First-principles data

* Li2Be2CS (P4mm, no. 99): RPBE average high-frequency dielectric constant 6.902
* Sr3ZrTi2O9 (P4/mmm), -1.5% biaxial strain in the (001) plane: rigid-ion Morse (force field) volume 12.7 Å³/atom
* CuFeOTe (P3m1): revPBE (remark: not the ground state) magnetic moment per atom 1.01 μB per atom
* Si3GeO8 (Pmmm, no. 47): SevenNet-0 (machine-learned potential) volume 8.5 Å³/atom
* TlSe-type KInS2, in the unit cell of TlInS2: DFT-PBEsol electron band mass 0.28 m_0
* NiAs-type nickel monosulfide, uniaxial strain ε = -1% along [1-100]: DFT-PBEsol lattice parameter a 3.386 angstrom, c-axis lattice parameter 5.086 angstrom, ρ_calc 5.920 g/cm^3, nearest-neighbor distance averaged over all atoms 2.326 angstrom, shortest S nearest-neighbour distance 2.326 angstrom, distance from S to its farthest first-shell neighbor 2.345 angstrom; vs measured: unstrained NiS (NiAs type, P63/mmc): a = 3.439, c = 5.348 Å (form stable above 485 C), density = 5.5 g/cm³
* CdHgZn2S4 (P3m1, no. 156), 30% unlike-species pairs, P3m1 ordering: DFT-r2SCAN electron band mass 0.15 m_0
* Pb2SnTiO6 (P4/mmm): SevenNet-0+D3(BJ) (machine-learned potential) formation enthalpy -1.94 eV atom⁻¹
* calcium ruthenium trioxide (I4/mcm, no. 140): DFT-r2SCAN formation enthalpy -2.06 eV atom⁻¹
* Ba4Cu2O3Se3 (Cm, no. 8): r2SCAN+D4 formation enthalpy -1.78 eV atom⁻¹
* Al4PAs3 (P3m1, no. 156): GFN1-xTB (tight binding) arithmetic mean of the Voigt and Reuss shear moduli 30.08 GPa, Hill-averaged Young's modulus 78.64 GPa, C11 111.7 GPa, C12 53.04 GPa, C13 36.48 GPa, C33 136.4 GPa
* MgZnO2 (P3m1, no. 156): PW91 formation enthalpy -2.14 eV atom⁻¹
* theta-TaN (P-6m2), +3% biaxial strain in the (0001) plane, other dimensions held: SevenNet-0 (machine-learned potential) (remark: without LO-TO splitting) highest phonon wavenumber at q = 0 (without LO–TO splitting) 457 cm^-1
* YAlN2 (P3m1, no. 156): revPBE C13 99.77 GPa, C33 205.4 GPa, C44 35.69 GPa, Hill-averaged Poisson ratio 0.345, polycrystalline longitudinal sound velocity 6.773 km s⁻¹, aggregate shear-wave velocity VS 3.292 km s⁻¹
* In3GaP2As2 (R3m, no. 160): PET-OMAD-S (machine-learned potential) formation enthalpy -0.22 eV atom⁻¹
* ThCr2Si2-type LaCo2P2, ferromagnetic configuration: WC mean density of states in a window of roughly ±0.4 eV centred on EF 0.776 states/eV per atom, spin polarization near EF 17.84 %, maximum atom-resolved spin moment 0.398 μB; vs measured: LaCo2P2 (I4/mmm): ordered moment = 0.46 μB (single crystal, for Co, 2 K, spontaneous magnetisation per Co)
* GeSiO4 (P2_1/c, no. 14), uniaxial strain ε = +2% along [001]: DFT-PBE lattice parameter a 5.195 angstrom, lattice constant b 4.333 angstrom, c-axis lattice parameter 5.271 angstrom, ρ_calc 5.093 g/cm^3, nearest-neighbor distance averaged over all atoms 1.800 angstrom, shortest Si nearest-neighbour distance 1.762 angstrom
* wurtzite cadmium(II) sulfide, uniaxial strain ε = +3% along [11-20]: DFT-r2SCAN calculated electronic band gap 1.64 eV; vs measured: unstrained CdS (wurtzite, P63mc): band gap = 2.41 eV (300 K)
* Li2BiF5 (I4/m, no. 87): DFT (LDA) formation enthalpy -2.81 eV atom⁻¹
* ScInO3 (R32, no. 155): MS2 hole conductivity effective mass (directional harmonic mean) 1.386 m_0
* Cu3GeSe4, atomically thin sheet: DFT (LDA) mean density of states in a window of roughly ±0.2 eV centred on EF 0.276 states/eV per atom
* Rb2AuCuO2 (C2/m): DFT-r2SCAN Debye temperature from elastic constants 140.2 K
* cubic perovskite BaMoO3: DFT-PBEsol Hill-averaged Poisson ratio 0.291, polycrystalline longitudinal sound velocity 6.765 km s⁻¹, aggregate shear-wave velocity VS 3.674 km s⁻¹, Debye temperature from elastic constants 519.8 K
* Li4Fe3NiO8 (R-3m, no. 166), -1.2% isotropic strain within the (0001) plane: DFT-PBEsol (remark: doubtful) mean density of states in a window of roughly ±0.4 eV centred on EF 0.631 states/eV per atom, spin polarization near EF -59.49 %, strain-induced change in total energy 2.524 meV per atom